Calculated properties

cubic platinum gallium germanide (PtGaGe) in No. 216 (with the lattice vectors of CoGaGe) was studied in OFR2, where its DOS near E_F (about ±0.2 eV) equals 0.292 states/eV per atom and its average Fermi velocity equals 9.847 10⁵ m/s.
triclinic SiGeN2O in No. 1 (biaxially strained by +1.5% in the (001) plane) was studied in DFT-PBEsol, where its average volume per atom equals 12.6 A^3/atom.
trigonal Al2BPAs2 in No. 156 was studied in rev-vdW-DF2, where its calculated electronic band gap equals 0.43 eV.
Within r²SCAN+SOC, orthorhombic Ga2AlNSb2 in No. 44 is found to have a ΔH_f of -0.20 eV/atom.
Within r²SCANh, chalcopyrite AgGaSe2 is found to have a calculated E_g (direct) of 1.395 eV. In experiments on AgGaSe2 (I-42d), the band gap is 1.83 eV.
tetragonal gallium aluminum phosphide (GaAl2P3) in No. 119 (biaxially strained by +1% in the (001) plane) was studied in DD-r²SCANH, where its calculated electronic band gap equals 2.34 eV.
Within DFT-PBEsol, AgHg2InSe4 in I-42m (-3% biaxial strain in the (001) plane) (remark: without LO-TO splitting) is found to have a highest-frequency Γ mode without LO–TO splitting of 205 1/cm.
Within PET-OMAD-S (machine-learned potential), CsCl-type RuSi in Pm-3m is found to have an average volume per atom of 12.3 A^3/atom.
Within PET-OMat-S (machine-learned potential), AlN in R3m (+0.8% uniaxial strain along [0001]) is found to have a strain energy E_s of 0.737 meV per atom and a uniaxial stress (tension positive) of 2.884 GPa.
hexagonal rubidium actinium sulfide (RbAcS2) in No. 194 was studied in DFT-PBEsol, where its CBM effective mass equals 0.63 m0.
triclinic IBrCl2 in No. 2 (P = 2 GPa) was studied in HSE06+D3, where its distance from Br to its farthest first-shell neighbor equals 2.476 Å and its volume change equals -17.76 %.
orthorhombic beryllium mercury manganese telluride (BeHgMnTe3) in No. 44 was studied in DFT-PBEsol (remark: not the ground state), where its Θ_D (elastic) equals 177.6 K.
Within DFT-r2SCAN, tetragonal Ca2Ag2SeTeF2 in No. 99 is found to have a calculated electronic band gap of 1.32 eV.
Within PET-MAD-S 1.6 (machine-learned potential), BeCdZn2S4 in Cm is found to have a ΔH_f of -0.98 eV/atom.
Within rev-vdW-DF2, orthorhombic Ta-Co-Al compound TaCo2Al2 in No. 69 is found to have a total magnetic moment per atom of 0.53 μB/atom.
monoclinic scandium bismuth oxide (ScBiO3) in No. 9 (biaxially strained by +3% in the (100) plane) was studied in HISS+SOC, where its calculated E_g (direct) equals 4.306 eV.